DFT results

[DFT (PBEsol)] Ca3Al (Fm-3m): volume per atom = 30.1 Å³ per atom
[DFT-LDA] wurtzite InSb (P63mc): volume per atom = 33.4 Å³ per atom [lab value: InSb (F-43m): volume 34.12 Å³/atom (diffraction)]
[DFT-LDA] molysite (ferric chloride) (No. 148) (remark: not the ground state): volume per atom = 20.8 Å³ per atom [lab value: volume 23.04 Å³/atom (diffraction)]
[DFT (r2SCAN)] S1 Se1 Zn2 (No. 160): volume per atom = 21.1 Å³ per atom
[DFT (PBE)] Cu2 Sc1 (No. 139), at 2.5 GPa: volume per atom = 14.8 Å³ per atom
[PET-OMat-S (machine-learned potential)] Ag9 Au1 In2 (No. 65), at 3 GPa: volume per atom = 18.0 Å³ per atom
[PBEsol+D3(BJ)] corundum-type indium oxide (No. 167), +2% biaxial strain in the (0001) plane: volume per atom = 13.0 Å³ per atom [lab value: unstrained In2O3 (R-3c): volume 12.61 Å³/atom (diffraction)]
[PET-MAD-S 1.6 (machine-learned potential)] C1 Nb1 Si1 Ti1 (No. 123), at 4.5 GPa: volume per atom = 13.3 Å³ per atom
[DFT (PBE)] D022 NbPd3 (I4/mmm), -1.2% biaxial strain in the (100) plane: volume per atom = 15.5 Å³ per atom [lab value: unstrained NbPd3 (I4/mmm): volume 15.01 Å³/atom (diffraction)]
[DFT (PBEsol)] C1 Ge1 Si1 Sn1 (No. 156): volume per atom = 18.3 Å³ per atom
[PET-OMat-S (machine-learned potential)] Al1 Bi3 Ga2 (No. 186): volume per atom = 33.8 Å³ per atom
[DFT (PBEsol)] Cd1 Cs2 O6 S2 (No. 166): volume per atom = 17.4 Å³ per atom
[DFT (r2SCAN)] Al1 In1 P2 (No. 160): volume per atom = 23.1 Å³ per atom
[r2SCAN+rVV10] cubic strontium titanate (No. 221): volume per atom = 11.9 Å³ per atom [lab value: volume 11.85 Å³/atom (diffraction)]
[PET-OMat-S (machine-learned potential)] SrCaRu2O6 (I-42m), +1.5% uniaxial strain along [110]: volume per atom = 12.1 Å³ per atom
[DFT (PBE)] O4 Si1 Sn1 (No. 44): volume per atom = 21.6 Å³ per atom